First-principles data

compound, space group, lab value, method, remark, result
trigonal USrKBr₆, P3̄1c, -, r2SCAN+U, -, V/N 40.1 Å³/atom
orthorhombic NpZnRbS₃, Cmcm, -, r2SCAN+rVV10 shifted to the HSE06 gap, -, computed onset energy in excess of the band gap E_g 0.18 eV; direct optical absorption onset E_onset at 10 μm⁻¹ 2.77 eV; α_dir(589 nm) 0.00 per μm; ideal solar cell efficiency for a 0.5 μm thick absorber with direct absorption only 11.9 %
Ti5TaIr2, P-4m2, -, r2SCAN, -, bulk modulus B 190 GPa
La2IrPd, Amm2, -, r2SCAN, -, average QTAIM charge of La 1.40 e; average QTAIM charge of Ir -1.61 e; average QTAIM charge of Pd -1.19 e
tetragonal ordered Ba₀.₈Sr₀.₂F₂, I4/m, -, r2SCAN, -, Ba 5p orbital occupancy per atom 5.9; Ba 5p-band center vs. VBM (occupied states) -8.05 eV; F 2p orbital occupancy per atom 5.8; F 2p-band center vs. VBM (occupied states) -0.65 eV
BaCaSn, Pnma, -, r2SCAN, -, Pugh's ratio B/G 1.51; speed of longitudinal sound waves 3.60 km s⁻¹; speed of sound (transverse waves) 2.14 km s⁻¹; average sound velocity 2.37 km s⁻¹; Θ_D 209 K; minimum lattice thermal conductivity κ_min 0.39 W/(m K)
Ta4VRu5, P4/mmm, -, r2SCAN, "metallic, and in good metals electrons carry most of the heat", Pugh's ratio B/G 3.32; speed of longitudinal sound waves 5.13 km s⁻¹; speed of sound (transverse waves) 2.38 km s⁻¹; average sound velocity 2.68 km s⁻¹; Θ_D 322 K; minimum lattice thermal conductivity κ_min 0.89 W/(m K)
trigonal ordered Ba₀.₅Ca₀.₅PtZn, P3̄m1, -, r2SCAN, -, ρ × λ (worst axis) 60.0 ×10⁻¹⁶ Ω m²
monoclinic NpIn₂I₄Br₂, C2/m, -, r2SCAN+U, -, nearest-neighbour Np–Br distance 2.74 angstrom; nearest-neighbour Np–I distance 3.02 angstrom; nearest-neighbour In–Br distance 3.33 angstrom
Sr2LaAu3, Cmmm, -, r2SCAN, -, real part of the relative permittivity at 633 nm -7.9; ε″(633 nm) 8.1
MnCo2NiGa4, R-3m, -, r2SCAN, -, Mn 3d orbital occupancy per atom 5.7; centroid of the occupied Mn 3d PDOS (E_F = 0) -3.13 eV; Co 3d orbital occupancy per atom 8.0; centroid of the occupied Co 3d PDOS (E_F = 0) -2.02 eV; Ni 3d orbital occupancy per atom 8.9; centroid of the occupied Ni 3d PDOS (E_F = 0) -2.49 eV
MgTi2O5, P21, MgTi2O5 (Cmcm): volume 11.37 Å³/atom (diffraction), r2SCAN, -, V/N 11.3 Å³/atom
Sc8RhZn2, C2/m, -, r2SCAN, -, G 30.8 GPa; elastic modulus 80.9 GPa; Poisson's ratio (μ) 0.32; crystallographic density D_x 4.27 g/cm³; bulk modulus under hydrostatic loading 73.0 GPa; elastic anisotropy index Aᵁ 1.1
orthorhombic Y₂Se₅, Cmcm, -, r2SCAN+rVV10, -, optical absorption per unit volume of a small spherical particle in water between 400 and 700 nm 32 μm²/μm³; optical absorption per unit volume of a small spherical particle in water between 700 and 1350 nm 1.5 μm²/μm³
monoclinic NpBaK₂Se₄, P2/m, -, r2SCAN+rVV10, -, average QTAIM charge of K 0.80 e; average QTAIM charge of Ba 1.41 e; average QTAIM charge of Np 1.94 e; average QTAIM charge of Se -1.24 e
monoclinic PbCa₅Se₆, C2/m, -, r2SCAN+rVV10, -, average QTAIM charge of Ca 1.50 e; average QTAIM charge of Pb 0.96 e; average QTAIM charge of Se -1.41 e